First-principles data

| Compound | Symmetry | System | Method | Remark | Result | experiment |
|---|---|---|---|---|---|---|
| SnPbTe2 | P4/mmm | - | r2SCAN | - | cell parameter a 4.566 Å; length of lattice vector c 6.457 Å; ρ_calc 7.168 g/cm^3; avg. NN distance rNN 3.228 Å | - |
| RuY | R-3m | - | r2SCAN | - | vL (polycrystal) 4.160 km/s; aggregate shear-wave velocity VS 1.805 km/s; ΘD (elastic) 222.4 K | - |
| Ni4PdIrGe4Si2 | I4mm | - | PBEsol | - | electronic density of states near the Fermi level (within about 0.4 eV) 0.481 states/eV per atom | - |
| Al3Y2 | Cmcm | - | PBEsol | - | V/N 21.7 A^3/atom | - |
| SnAg4Sc5 | P4/mmm | - | PET-OMat-S (machine-learned potential) | - | isotropic shear modulus μ (Hill approximation) 20.69 GPa; isotropic Young's modulus in the Voigt–Reuss–Hill (VRH) scheme 56.87 GPa; second-order elastic constant C11 83.97 GPa; second-order elastic constant C12 70.65 GPa; second-order elastic constant C13 70.38 GPa; second-order elastic constant C33 87.00 GPa | - |
| WSI4 | P-1 | - | HSE12s | - | onset energy of strong light absorption (abs. coeff. 10/μm) 1.346 eV; optical reflectivity at a wavelength of 589 nm 28.25 %; index of refraction at 589 nm 2.793; imaginary refractive index (589 nm) 1.087; index of refraction at 193 nm 1.722; imaginary refractive index (193 nm) 1.275 | - |
| C2H8FN4O4P | Cc | uniaxial [001] strain of -0.5% | rVV10 | doubtful | harmonic average of the effective mass of holes over crystal directions 9.268 m₀ | - |
| BaYLiS3 | P21/m | - | HSE06 | doubtful | harmonic average of the effective mass of holes over crystal directions 1.009 m₀ | - |
| Cu3VSe4 | P-43m | started as Cmm2 | PBEsol | - | formation energy -0.46 eV per atom | - |
| TiWTe4 | Cmm2 | - | MACE-MPA-0 (machine-learned potential) | doubtful: it includes the strain energy of another functional's geometry | formation energy -0.35 eV per atom | - |
| 2H-WS2 | - | strained +3.6% in shear between [11-20] and [1-100] | HSE06+D3 | - | theoretical E_gap 1.67 eV | unstrained WS2 (P63/mmc): band gap = 1.4 eV (bulk, indirect) |
| Co2Ag3Al3 | P4/mmm | - | PBEsol | - | min. optical phonon freq. at Γ (imag. as negative) 73.86 cm^-1 | - |
| RhSc2Mg | P4/mmm | - | LDA | - | electronic density of states near the Fermi level (within about 0.2 eV) 0.822 states/eV per atom | - |
| MnFe2CoNi | Fmm2 | - | HSE06 | doubtful: it includes the strain energy of another functional's geometry | formation energy 0.21 eV per atom | - |
| PtCo2CrN | P4/mmm | - | M06-SX | - | magnetic moment per atom 1.33 μ_B/atom | - |
| Sn4AuAgLa2 | Amm2 | - | HSE06 | - | min. optical phonon freq. at Γ (imag. as negative) 34.41 cm^-1 | - |
| CdGeS2 | P4/mmm | fixed MgGeS2 cell | GAM | - | bulk modulus B 83 GPa | - |
| Zn4CdSe3Te2 | Cm | - | AM05 | - | formation energy -0.44 eV per atom | - |
| Li2RbTlTe2 | P4mm | - | MACE-MPA-0 (machine-learned potential) | - | formation energy -0.88 eV per atom | - |
| CsClF6 | R-3 | - | PBEsol+D3 | doubtful | effective mass of electrons 3.17 m₀ | - |
| SnWTe4 | Cm | - | r2SCAN+rVV10 | - | V/N 28.8 A^3/atom | - |
| C5H5I3GaN | P21/c | - | rVV10 | - | ρ_calc 3.118 g/cm^3; avg. NN distance rNN 1.467 Å; cell parameter a 7.079 Å; b 16.66 Å; length of lattice vector c 10.85 Å; conventional-cell β 118.1 deg | a = 23.845, b = 8.523, c = 22.345 Å (single crystal, 123 K, single-crystal X-ray diffraction, on the paper's own axes) |
| Cu2Au8Mn | C2/m | +1.5% (100) biaxial strain | HSEsol | - | electronic density of states near the Fermi level (within about 0.4 eV) 0.245 states/eV per atom; electron spin polarization in an energy window around EF -1.62 %; maximum spin magnetic moment on a single atom 4.477 μB | - |
| RbCrSe2O8 | P-3 | - | r2SCAN | - | V/N 15.2 A^3/atom | - |
| CoLiN | Pmn21 | - | PBEsol | - | V/N 9.3 A^3/atom | - |
| AlB4N5 | I-4 | uniaxial [001] strain of -3% | TPSS | - | harmonic average of the effective mass of holes over crystal directions 0.607 m₀; total energy per atom referenced to zero strain 9.771 meV/atom; σ (uniaxial, tension positive) -14.84 GPa | - |
| ordered Al0.5Ga0.5Se | Cm | - | LDA | - | harmonic average of the effective mass of holes over crystal directions 0.373 m₀ | - |
| Ti2CoCuAl4 | R-3m | +0.5% biaxial strain in the (11-20) plane | EAM (force field) | - | V/N 16.1 A^3/atom | - |
| BiIn4Ag2SbS4 | C222 | - | PBE0 | - | V/N 28.4 A^3/atom | - |
| MnCa2I6 | P-31m | at 2 GPa | CAM-B3LYP | - | magnetic moment per atom 0.56 μ_B/atom | - |
| Mg2Zn2S3Se | R-3m | - | r2SCAN | - | formation energy -1.13 eV per atom | - |
| C31H16Br2N9 | P-1 | at 3 GPa | PET-OMAD-S+D3(BJ) (machine-learned potential) | - | min. optical phonon freq. at Γ (imag. as negative) 31.72 cm^-1 | - |